Calculated properties

Crystal, Space group, System, measured, Theory, Result
TiW3(010) slab, "Cmmm, orthorhombic", film thickness 6.7 Å, -, GGA-PBE, work function 4.83 eV
bcc Fe, "Im-3m, cubic", -, "ordered moment = 2.2 μB (for Fe, neutron scattering)", DFT-LDA, density of states within about 0.2 eV of the Fermi level 0.981 states/eV per atom; mean Fermi velocity 3.948 10⁵ m/s; spin polarisation near the Fermi level 45.66 %; largest spin moment on one atom 2.176 μB